Simulation summary

With DFT (PBEsol), we obtain for InKP2S7 (C2) (+3% biaxial strain in (010), no Poisson relaxation) an elastic strain energy of 5.394 meV per atom and a mean in-plane normal stress in the tension-positive convention of 1.143 GPa.
With MEAM (force field), we obtain for Ni5Co4Fe2Mn (Pmmm) (P = 12 GPa) a volume per atom of 10.7 Å³ per atom.
With AM05, we obtain for HgHf2 (I4/mmm) a DOS near E_F (about ±0.2 eV) of 0.760 states/eV per atom and a mean carrier speed at the Fermi energy of 3.844 10⁵ m/s.
Calculations on NbRuN2 (R-3m) (lattice parameters set to CrNbN2 values) with DFT-LDA yield a DOS near E_F (about ±0.2 eV) of 0.379 states/eV per atom and a mean carrier speed at the Fermi energy of 5.568 10⁵ m/s.
Calculations on a two-dimensional structure of GeSb2S4 (uniaxially strained in-plane by -1.2%, normal to a shortest lattice vector) with rev-vdW-DF2 yield a mean nearest-neighbour distance of 2.644 Å, a thickness excluding van der Waals radii of 10.11 Å, a shortest S–neighbor distance in the first coordination shell of 2.490 Å, a distance from sulfur to the furthest atom in its first coordination sphere of 2.885 Å and an in-plane lateral strain of 0.349 %.
With r2SCAN meta-GGA, we obtain for CsGeI3 (R3m) a volume per atom of 44.1 Å³ per atom. In experiments on it, the volume is 42.79 Å³/atom (293 K, diffraction).
With HSE06 hybrid DFT, we obtain for YNbO2Se2 (P-4m2) a calculated direct band gap of 0.488 eV.
Calculations on α-GeTe (ε_biax = -1% in the (11-20) plane) with DFT (PBE) yield an elastic strain energy of 1.332 meV per atom and a mean in-plane normal stress in the tension-positive convention of -0.761 GPa.
With DFT (PBE), we obtain for rock-salt MnSe (remark: not the ground state) a DOS near E_F (about ±0.2 eV) of 0.485 states/eV per atom, a mean carrier speed at the Fermi energy of 5.185 10⁵ m/s, a spin polarization near E_F of -1.20 % and a highest spin moment of any atom of 4.213 μB.
Calculations on SnZrSe4 (P2/m) with DFT-LDA (remark: without LO-TO splitting) yield a highest Γ-point phonon frequency of 247 cm⁻¹.
Calculations on BaBPF10 (P-62m) (ε_biax = +1.5% in the (0001) plane) with PBE0@PBE yield a calculated direct band gap of 10.39 eV.
With DFT (PBEsol), we obtain for Ti4MoN5 (R-3m) (+3% uniaxial strain along [0001], other dimensions held) a mean nearest-neighbour distance of 2.121 Å, a shortest N–neighbor distance in the first coordination shell of 2.101 Å and a distance from nitrogen to the furthest atom in its first coordination sphere of 2.189 Å.
With DFT (PBEsol), we obtain for ZnS (P63mc) (ε_biax = +1.6% in the (0001) plane) a strain perpendicular to the (0001) plane of -1.014 %.
Calculations on a two-dimensional structure of TiHf3SSe7 with BLYP yield an electron affinity (EA) of 5.01 eV.
With DFT (PBE), we obtain for ZnHg2Te3 (C2) (ε_biax = +1% in the (001) plane) (remark: doubtful) a direction-averaged hole mass m_h (harmonic mean) of 0.521 m₀.
With DFT (PBEsol), we obtain for Hf3Zr2N5 (Immm) an E_f of -1.98 eV per atom.
With TPSS, we obtain for Au3Cd (Fm-3m) an E_f of -0.10 eV per atom.
Calculations on Ge5Si7 (P3m1) (+2% [1-100] uniaxial strain) with HSE06 hybrid DFT yield a calculated VBM–CBM gap of 0.56 eV.
Calculations on CuAu-ordered InGaP2 (P-4m2) with GFN1-xTB (tight binding) yield an isotropic shear modulus μ (Hill approximation) of 32.26 GPa, a VRH Young's modulus of 84.23 GPa, a c11 of 120.8 GPa, a c12 of 38.39 GPa, a c13 of 57.20 GPa and a c33 of 102.8 GPa.
Calculations on Pb2HfTiO6 (P4mm) with PBE0 yield a calculated VBM–CBM gap of 4.24 eV.
With r2SCAN meta-GGA, we obtain for NiCo4Si10 (Immm) a volume per atom of 12.5 Å³ per atom.
With DFT-LDA, we obtain for Nb5TaN6 (Cm) (ε_biax = -1.5% in the (001) plane) a calculated VBM–CBM gap of 0.00 eV.
Calculations on AlP (P-6m2) with DFT (PBEsol) yield a volume per atom of 16.4 Å³ per atom.
Calculations on Fe3Co2Mn (P-3m1) with MACE-MPA-0 (machine-learned potential) (remark: without LO-TO splitting) yield a highest Γ-point phonon frequency of 255 cm⁻¹.